DFT results

## chalcopyrite AgGaS2, -1.5% isotropic strain within the (110) plane
r2SCAN results
theoretical E_gap: 1.63 eV
measured: unstrained AgGaS2 (I-42d): band gap 2.73 eV

## rhombohedral MoS2, +3.6% shear deformation between [1-100] and [0001]
rVV10 results
remark: without LO-TO splitting
highest phonon wavenumber at q = 0 (without LO–TO splitting): 441 cm-1
measured: unstrained MoS2 (P63/mmc): highest zone-centre phonon 470 cm⁻¹ (300 K, infrared reflectivity)

## trigonal TiMoCN (space group P-3m1)
revTPSS results
remark: doubtful: it includes the strain energy of another functional's geometry
formation energy per atom: -0.77 eV per atom

## orthorhombic TaB2 (space group Pmmn)
r2SCAN results
D_calc: 10.70 g cm⁻³
⟨dNN⟩: 1.989 Å
cell parameter a: 3.004 Å
length of lattice vector b: 4.824 Å
unit-cell parameter c: 4.338 Å
Ta-site bond length averaged over the 8 nearest neighbours: 2.388 Å
measured: TaB2 (P6/mmm): density 12.38 g/cm³

## cubic MgZrAuZn (space group F-43m)
MS2 results
average volume per atom: 17.8 Å^3/atom

## tetragonal Sr4PtAu (space group P4/mmm)
r2SCAN results
D_calc: 5.865 g cm⁻³
⟨dNN⟩: 3.223 Å
cell parameter a: 5.290 Å
unit-cell parameter c: 7.512 Å
Pt-site bond length averaged over the 8 nearest neighbours: 3.212 Å

## hexagonal YSH (space group P6_3/mmc), +2% (11-20) biaxial strain, out-of-plane dimension fixed
PBEsol results
E_strained − E_unstrained: 8.380 meV per atom
mean biaxial stress (tension positive): 4.392 GPa

## orthorhombic BaCa5Si2O2 (space group Imm2)
r2SCAN results
Voigt–Reuss–Hill shear modulus: 33.33 GPa
Young's modulus E in the Hill approximation: 83.74 GPa
ω_max(Γ) of the simulation cell: 401.3 cm-1
mixing enthalpy with respect to Imma Ca3SiO and Imma Ba3SiO: 66.67 meV per atom
Poisson's ratio from the Hill-averaged bulk and shear moduli: 0.256
longitudinal wave speed cL in a polycrystal: 5.712 km/s

## tetragonal Rb6Au4BrCl (space group I4/mmm)
HSE06 results
average volume per atom: 36.0 Å^3/atom

## monoclinic Zr2NbVW2 (space group C2/m)
r2SCAN results
average volume per atom: 18.4 Å^3/atom

## L12 Pt3Ag
PET-OMat-S (machine-learned potential) results
lowest q = 0 optical phonon frequency ν_opt (minus sign if imaginary): 109.8 cm-1

## rhombohedral RbRhS2 (space group R-3m)
PBEsol results
average volume per atom: 20.4 Å^3/atom

## hexagonal Li7Sb (space group P-6m2)
PBEsol results
near-Fermi-level density of states (DOS, window half-width ≈ 0.2 eV): 0.306 states/eV per atom

## cubic ScTiRuFe (space group F-43m)
PBEsol results
Debye temperature derived from elastic moduli: 439.6 K

## orthorhombic ZrPSe (space group Immm)
r2SCAN results
formation energy per atom: -1.31 eV per atom

## rhombohedral BeZn3TeS3 (space group R3m)
HSE12 results
bulk modulus B0: 72 GPa